DFT results

According to MACE-MPA-0 (machine-learned potential), V6PdSb in Pm-3 has a shear modulus (Hill average) of 54.30 GPa, a Young's modulus (Hill average) of 144.1 GPa, an elastic constant C11 of 232.8 GPa, an elastic constant C12 of 92.31 GPa, an elastic constant C44 of 45.68 GPa and a Poisson's ratio (Hill average) of 0.327.

According to DFT (PBEsol), CoNiP in P4/nmm (remark: doubtful: the average over energy may be far from the value at the Fermi level itself, and can even change the other way) has a density of states within about 0.4 eV of the Fermi level of 0.360 states/eV per atom.

At the optB86b-vdW level, In3GaTe4 in Cmcm (remark: doubtful: it includes the strain energy of another functional's geometry) shows a formation energy of -0.27 eV/atom.

According to PET-OMat-S (machine-learned potential), SrAu4P2 in R-3m has a shear modulus (Hill average) of 14.36 GPa, a Young's modulus (Hill average) of 40.56 GPa, an elastic constant C11 of 115.2 GPa, an elastic constant C12 of 86.42 GPa, an elastic constant C13 of 52.20 GPa and an elastic constant C33 of 97.87 GPa.

At the HSEsol level, YScSb in P4/nmm shows a computed band gap of 0.00 eV.

At the r2SCAN+D3(BJ)-ATM level, Rb2CuAgZn2Se4 in C2/m (-2.4% uniaxial strain parallel to [100]) shows a volume of 25.9 Å³/atom.

According to Stillinger-Weber (force field), CdHg2Zn2S5 in R3m (remark: without LO-TO splitting) has a highest zone-center phonon frequency of 447 cm-1.

According to OFR2, Y6As2PSb3 in C2/m has a density of states within about 0.4 eV of the Fermi level of 0.157 states/eV per atom.

At the SG4 level, AlB2 in P6/mmm (+1.2% uniaxial strain parallel to [11-20]) (remark: without LO-TO splitting) shows a highest zone-center phonon frequency of 985 cm-1. In the lab, unstrained AlB2 (hexagonal AlB2-type, P6/mmm) shows a highest zone-centre phonon of 980 cm⁻¹ (Raman scattering).

At the SG4 level, NbAuLi in Cmme (pressurized to 6 GPa) shows a volume of 15.0 Å³/atom.

According to DFT (PBEsol), In4GaAl3P8 in I-4m2 has a hole mass (harmonic mean over directions) of 0.225 m_e, a shear modulus (Hill average) of 38.55 GPa, a Young's modulus (Hill average) of 98.95 GPa, an elastic constant C11 of 136.0 GPa and an elastic constant C12 of 34.53 GPa.

At the PET-OMat-S (machine-learned potential) level, Ag2MgGeS2Te2 in Fmm2 shows a bulk modulus of 43 GPa.